- TbBiI$_6$ in C2, No. 5: DFT-HSE06 (remark: 4f levels left out) theoretical direct gap E$_g$^dir 3.67 eV
- La$_2$Cu$_3$ in Cmce, No. 64: DFT-r2SCAN spectral width of the hyperbolic regime 0.00 eV, average interband ε₂ between 800 and 2500 nm 52
- Na$_2$AgMnCl$_6$ in P1, No. 1: r2SCAN+U cell volume per atom 23 A^3/atom
- Sr$_2$FeRuO$_6$ in C2/m, No. 12: r2SCAN+U net spin moment 0.0 Bohr magnetons per atom
- TiTaCo in Fmmm: DFT-r2SCAN number of electrons in occupied 3d states per Ti atom 2.9, occupied Ti 3d band centre relative to E$_F$ -1.61 eV, number of electrons in occupied 5d states per Ta atom 4.1, occupied Ta 5d band centre relative to E$_F$ -2.08 eV, number of electrons in occupied 3d states per Co atom 7.9, occupied Co 3d band centre relative to E$_F$ -2.14 eV
- Ba$_2$IrO$_4$ in I4$_1$/acd, No. 142: DFT-r2SCAN m(Ir) 0.45 Bohr magnetons; vs experiment: Ba2IrO4 (I4/mmm): ordered moment 0.34 μB (for Ir, muon spin rotation)
- SrPtZn$_4$ in P-6m2, No. 187: DFT-r2SCAN σ$_{abs}$/V for a small spherical nanoparticle in water at λ = 400–700 nm 26 μm²/μm³, σ$_{abs}$/V for a small spherical nanoparticle in water at λ = 700–1350 nm 4.1 μm²/μm³
- Ra$_2$PtH$_6$ in Cmce, No. 64: DFT-r2SCAN mean Bader atomic volume of radium 30.1 Å3, mean Bader atomic volume of platinum 24.5 Å3, mean Bader atomic volume of hydrogen 9.6 Å3
- triclinic magnesium pyroborate: DFT-r2SCAN mean net atomic charge of Mg from Bader analysis 1.77 e, mean net atomic charge of B from Bader analysis 2.42 e, mean net atomic charge of O from Bader analysis -1.68 e
- Mg$_3$Rh$_3$Ga$_2$ in Immm, No. 71: DFT-r2SCAN Drude plasma frequency 3.80 eV, RMS Fermi velocity 6.28 ×10⁵ m/s, ρ$_0$ × λ 22.6 ×10⁻¹⁶ Ω m², minimum plasma energy ħω_p 3.35 eV, max. plasma freq. 4.54 eV, ρλ along the most favorable axis 17.5 ×10⁻¹⁶ Ω m²
- FeSi-type ZrSb: DFT-r2SCAN imaginary dielectric function ε$_2$ (interband only) at 0.5 eV 22, imaginary dielectric function ε$_2$ (interband only) at 0.75 eV 15, imaginary dielectric function ε$_2$ (interband only) at 1 eV 17, imaginary dielectric function ε$_2$ (interband only) at 1.25 eV 19, imaginary dielectric function ε$_2$ (interband only) at 1.5 eV 19, imaginary dielectric function ε$_2$ (interband only) at 2 eV 17
- W$_3$MoSe$_4$S$_4$ in P-6m2, No. 187: r2SCAN+rVV10 K$_0$ 56 GPa